BaCuScS3 (Cmcm): calculated and measured properties

### Band gap
| source | value | notes |
|---|---|---|
| HSEsol | 1.66 eV | calculated |
| r²SCANh | 1.71 eV | calculated |
| r²SCAN | 1.06 eV | calculated |
| EV93 | 1.09 eV | calculated |
| vdW-DF2 | 0.90 eV | calculated |
| AM05 | 0.80 eV | calculated |
| GGA-PBEsol | 0.71 eV | calculated |
| DD-r²SCANH with spin-orbit coupling | 1.96 eV | calculated |
| HSE | 1.77 eV | calculated |
| an optimally tuned hybrid with spin-orbit coupling | 2.16 eV | calculated |
| TASK | 1.55 eV | calculated |
| B3PW91 | 2.17 eV | calculated |
| BLYP | 0.89 eV | calculated |
| GGA-PBE | 0.85 eV | calculated |
| measured | 2.06 eV | powder, diffuse reflection spectroscopy |